Al2Ir2FeMnTa2 (space group P-4m2)
functional: MACE-MPA-0 (machine-learned potential)
formation energy from the elements: -0.59 eV/atom

intermetallic La2FeIr4Pb3 (space group P-4m2)
functional: PBEsol
transverse sound velocity v_t of the polycrystalline aggregate: 1.281 km s⁻¹
θ_D from elastic constants: 155.7 K

intermetallic Sc4TaCd5 (space group P4/mmm)
functional: PBEsol
elastic stiffness coefficient c33: 101.3 GPa
elastic stiffness coefficient c44: 71.26 GPa
polycrystalline Poisson's ratio ν (Hill average): 0.345

intermetallic WCo3 (space group Pm-3n), spins alternating (111) planes
functional: HSE06
net magnetic moment μ: 0.00 μB per atom

C4HAs5 (space group P21/c)
functional: LDA
remark: doubtful: it includes the strain energy of another functional's geometry
formation energy from the elements: 0.53 eV/atom

SrIr2In9 (space group P6/mmm), +2.4% biaxial strain in the (11-20) plane
functional: SG4
mean density of states in a window of roughly ±0.4 eV centred on E_F: 0.330 states/eV per atom

Sc3VIr4 (space group R-3m)
functional: SevenNet-0 (machine-learned potential)
Hill-averaged shear modulus G_H: 26.42 GPa
VRH-averaged elastic modulus E: 75.49 GPa
elastic stiffness coefficient c11: 220.8 GPa
elastic stiffness coefficient c12: 157.5 GPa
elastic stiffness coefficient c13: 146.8 GPa
elastic stiffness coefficient c33: 247.4 GPa

OsO4 (osmium oxide) (space group I-42m), at 4 GPa
functional: r2SCAN+D3(BJ)
calculated VBM–CBM gap: 3.09 eV

Hf4ZrRh (space group P4/mmm)
functional: r2SCAN
formation energy from the elements: -0.30 eV/atom

Mg2NiCu (space group Fm-3m)
functional: HSE12s
K_0: 77 GPa

Pb2Cd2SnS5 (lead cadmium tin sulfide) (space group I4mm), -0.5% biaxial strain in the (110) plane
functional: HSE06
strain perpendicular to the (110) plane: 0.140 %

Mo3VS7Se (space group Cm)
functional: GFN1-xTB (tight binding)
mean density of states in a window of roughly ±0.4 eV centred on E_F: 0.555 states/eV per atom

intermetallic TaIr3 (space group R-3m)
functional: OFR2
formation energy from the elements: -0.70 eV/atom

SnGe3O8 (space group C2/m), +1% uniaxial strain along [100]
functional: GW (G0W0 from PBE)
calculated VBM–CBM gap: 3.14 eV

SrLi2O2 (space group I41/amd)
functional: MACE-MPA-0 (machine-learned potential)
formation energy from the elements: -2.10 eV/atom

intermetallic Pt4NiAl2Ru3 (space group Amm2)
functional: MACE-MPA-0 (machine-learned potential)
atomic volume: 14.2 Å3/atom

HfSb (hafnium antimonide) (space group R3m)
functional: r2SCAN
mean density of states in a window of roughly ±0.2 eV centred on E_F: 0.302 states/eV per atom
Fermi-surface average of v_F: 2.958 10⁵ m/s
structural energy difference relative to the P63/mmc form: 59.58 meV/atom

CoCuAs (cobalt copper arsenide) (space group F-43m)
functional: WC
mean density of states in a window of roughly ±0.2 eV centred on E_F: 0.885 states/eV per atom
Fermi-surface average of v_F: 4.246 10⁵ m/s

Mg3Cd3S2Se4 (space group P3m1), -3% uniaxial strain along [11-20]
functional: r2SCAN+rVV10
direction-averaged hole mass m_h (harmonic mean): 0.504 mₑ

RbAgSiCl6 (space group P312)
functional: PBEsol
remark: without LO-TO splitting
top zone-centre optical mode: 404 1/cm

intermetallic TaMnNiRh (space group I-4m2), on the lattice of TaMnIrRh
functional: TM
net magnetic moment μ: 0.00 μB per atom

MgZn3Se3Te (space group Amm2)
functional: PBEsol
calculated E_g^dir: 1.129 eV

TiZrGeSi3 (space group C2), +3.6% uniaxial strain along [001], other dimensions held
functional: revTPSS
mean density of states in a window of roughly ±0.2 eV centred on E_F: 0.379 states/eV per atom

SiO2 (space group P21/c)
functional: non-SCC DFTB (tight binding)
atomic volume: 15.2 Å3/atom
observed: SiO2 (P3121): volume = 12.58 Å³/atom (diffraction)

trigonal BaSi2 (space group P-3m1), +0.75% biaxial strain in the (11-20) plane
functional: PBEsol
mean density of states in a window of roughly ±0.2 eV centred on E_F: 0.360 states/eV per atom
Fermi-surface average of v_F: 5.886 10⁵ m/s
strain energy per atom: 0.947 meV/atom
average in-plane normal stress (+ tensile, − compressive): 0.832 GPa

Sb2SSe2 (space group Cc)
functional: r2SCAN
remark: doubtful: it relaxed to a cell whose proportions differ from the given one's by over 8%
atomic volume: 34.1 Å3/atom

BaCaZnS3 (barium calcium zinc sulfide) (space group Cmcm)
functional: HSE12s
calculated E_g^dir: 3.325 eV

AuCl3 (gold chloride) (space group P21/c), -1% biaxial strain in the (001) plane
functional: r2SCAN+D3(BJ)
CBM effective mass: 1.96 mₑ

MoFe2Pt3 (space group P4/mmm), -2.4% biaxial strain in the (001) plane
functional: PBEsol
atomic volume: 13.6 Å3/atom

Cs2Cu2HfTe4 (cesium copper hafnium telluride) (space group C222)
functional: r2SCAN
calculated E_g^dir: 1.458 eV

In7GaP5As3 (space group P3m1)
functional: r2SCAN
CBM effective mass: 0.06 mₑ

Ti2MoCo6Ni3 (space group R3m)
functional: SevenNet-l3i5 (machine-learned potential)
Hill-averaged shear modulus G_H: 59.10 GPa
VRH-averaged elastic modulus E: 160.8 GPa
elastic stiffness coefficient c11: 272.3 GPa
elastic stiffness coefficient c12: 158.0 GPa
elastic stiffness coefficient c13: 136.2 GPa
elastic stiffness coefficient c33: 318.2 GPa